[r2SCAN+D3(BJ)-ATM] Mg2SiO4 (space group I-42d), at 1.5 GPa: cell volume per atom = 10.7 Å³/atom [experiment: Mg2SiO4 (Pnma) at ambient pressure: volume = 10.37 Å³/atom (295 K, diffraction)]
[r2SCAN+SOC] La6Al2O (space group Fm-3m), -0.75% uniaxial deformation along [110]: cell volume per atom = 28.7 Å³/atom
[DFT-HSE06] NiAs-type NbS, +3% equibiaxial strain in (10-10): cell volume per atom = 15.7 Å³/atom [experiment: unstrained NbS (P63/mmc): volume = 15.42 Å³/atom (diffraction)]
[DFT-PBEsol] Rb4AuHCl2 (space group P2/m): cell volume per atom = 34.9 Å³/atom